First-principles data

Compound, Symmetry, System, Functional, Remark, Result, measured
In1 Sc1 Zr4, "Cmmm, No. 65", -, r2SCAN, without LO-TO splitting, highest zone-center phonon 202 cm-1, -
Be1 O1, "F4̄3m, No. 216", (110)-plane biaxial strain: +2%, r2SCAN, -, volume 7.1 Å³/atom, unstrained Be1 O1 (P63mc): volume = 6.90 Å³/atom (diffraction)